Computed values

| compound | space group | case | method | remark | volume [Å^3/atom] | experimental value |
|---|---|---|---|---|---|---|
| rutile-type IrO₂ | - | - | RPBE | - | 11 | volume = 10.68 Å³/atom (diffraction) |
| MgCr2O4 | Fd-3m | - | PET-OMat-S (machine-learned potential) | not the ground state | 11 | volume = 10.33 Å³/atom (diffraction) |
| ordered Sn₀.₅Ge₀.₅Se₀.₅Te₀.₅ | R3m | - | DFT-LDA | - | 26 | - |
| InGa₅As₆ | P3m1 | uniaxial strain ∥ [0001]: -2% | GGA-PBEsol | - | 23 | - |
| MgO | P4/mmm | - | DFT-LDA | doubtful: it relaxed to a cell whose proportions differ from the given one's by over 8% | 14 | MgO (Fm-3m): volume = 9.34 Å³/atom (300 K, diffraction) |
| ordered Ba₀.₅Sr₀.₅Hf₀.₅Ti₀.₅O₃ | Pmmm | uniaxial strain ∥ [001]: -2% | AM05+U | - | 13 | - |
| HgZn4S3Se2 | Cm | +2% biaxial strain in the (0001) plane | WC | - | 23 | - |
| Pb₂NI | R3̄m | - | PET-MAD-S 1.6 (machine-learned potential) | - | 26 | - |
| 27R-SiC | R3m | biaxially strained by +0.5% in the (0001) plane | GGA-PBEsol | - | 10 | unstrained SiC (27-layer polytype, R3m): volume = 10.34 Å³/atom (diffraction) |
| VGe₃ | Pm3̄n | uniaxial strain ∥ [111]: +2.4% | GGA-PBEsol | - | 16 | - |
| ZnIn₂GeO₆ | P6̄m2 | - | MACE-MPA-0 (machine-learned potential) | - | 12 | - |
| VSeTe | P3̄m1 | P3̄m1 atomic arrangement with 25% mixed pairs | PBE+D3(BJ) | - | 22 | - |
| ordered AlTe₀.₂₅Se₀.₅S₀.₂₅ | P3m1 | - | PBE+D3(BJ) | - | 25 | - |
| alpha-Sn | - | - | GFN1-xTB (tight binding) | - | 34 | volume = 34.19 Å³/atom (diffraction) |
| rock-salt CdO | - | - | PET-OMat-S (machine-learned potential) | - | 14 | volume = 12.95 Å³/atom (diffraction) |
| NaLaTi₂O₆ | I4̄2m | - | MS2 | - | 12 | - |
| ZnSn2GeO4 | Cm | - | rev-vdW-DF2 | - | 15 | - |
| frohbergite (FeTe₂) | - | - | GGA-PBEsol | - | 20 | volume = 21.44 Å³/atom (diffraction) |
| SnSi₂Ge₃ | P3m1 | - | GGA-PBE | - | 24 | - |
| LiTi₃O₄ | Cmmm | pressure: 10 GPa | r²SCAN | - | 9 | - |
| InAlGaSb₃ | Cm | - | GGA-PBE | - | 32 | - |
| BaMnNiF7 | C2 | - | PBE+U | - | 14 | - |
| ordered Mg₀.₅Hg₀.₅Te₅ | C2/m | - | SevenNet-l3i5 (machine-learned potential) | - | 35 | - |
| ordered CdSn₀.₅Si₀.₅N₂ | Pc | - | GGA-PBE | - | 14 | - |
| HgZn7Te8 | Pm | +3% biaxial strain in the (010) plane | GGA-PBEsol | - | 30 | - |
| YScGaN₃ | C2/m | - | PET-MAD-S 1.6 (machine-learned potential) | - | 12 | - |
| RuCo₃Si₄ | R3 | biaxially strained by +0.75% in the (0001) plane | CHGNet 0.3.0 (machine-learned potential) | - | 12 | - |
| InGa₃Al₂N₆ | Cm | - | GGA-PBEsol | - | 12 | - |
| alpha-Ti | P63/mmc | - | r²SCAN | - | 17 | volume = 17.66 Å³/atom (diffraction) |
| PbZrBr6 | P312 | - | SevenNet-l3i5+D3(BJ) (machine-learned potential) | - | 34 | - |
| ordered AlAs₀.₇₅Sb₀.₂₅ | Pmm2 | - | GGA-PBE | - | 25 | - |
| W4AlC3 | P63/mmc | - | PET-OMAD-S (machine-learned potential) | - | 12 | - |